Simulation summary

silicon carbide [P63/mmc, no. 194], +2% strain along [11-20], no Poisson relaxation
functional: DFT-PBE
remark: without LO-TO splitting
highest zone-center phonon frequency: 757 cm-1
measured: unstrained SiC (3-layer polytype, F-43m): highest zone-centre phonon 795 cm⁻¹ (Raman)